Calculated properties

crystal	space group	measured	method	atomic volume [Å^3/atom]
potassium nickel bromide KNiBr4	P-1	-	r²SCAN+U+rVV10	27.8
Hf2MoCu	P4/mmm	-	DFT-r2SCAN	17.5
Nb2CS2	R-3m	volume 15.76 Å³/atom (diffraction)	r²SCAN+rVV10	16.0
calcium palladium phosphide CaPdP	P-6m2	-	DFT-r2SCAN	19.8